Computed values

Within DFT-PBEsol, hexagonal intermetallic SrCuZnAl3 in #187 is found to have a cell volume per atom of 18.3 Å³ per atom.
Within r2SCAN+rVV10, Hg2SiSe4 in I-42m is found to have a cell volume per atom of 27.4 Å³ per atom.
Within DFT-r2SCAN, monoclinic Sc2Si4O11 in #15 is found to have a cell volume per atom of 11.5 Å³ per atom.
Within DFT-r2SCAN, triclinic LiLa2VO6 (lithium lanthanum vanadium oxide) in #2 is found to have a cell volume per atom of 14.0 Å³ per atom.
Within DFT-HSE06, hexagonal Y3O2NS in #194 is found to have a cell volume per atom of 16.7 Å³ per atom.
orthorhombic RaHfSe3 (radium hafnium selenide) in #62 was studied in r2SCAN+rVV10, where its cell volume per atom equals 29.1 Å³ per atom.
In the lab, SnSe2 (P-3m1) shows a volume of 25.74 Å³/atom (diffraction). rhombohedral SnSe2 (tin selenide) in #166 was studied in r2SCAN+rVV10, where its cell volume per atom equals 26.8 Å³ per atom.
Experiment gives MnTe2 (Pa-3) a volume of 27.89 Å³/atom (diffraction). Within r2SCAN+rVV10, pyrite-type MnTe2 in #205 is found to have a cell volume per atom of 27.4 Å³ per atom.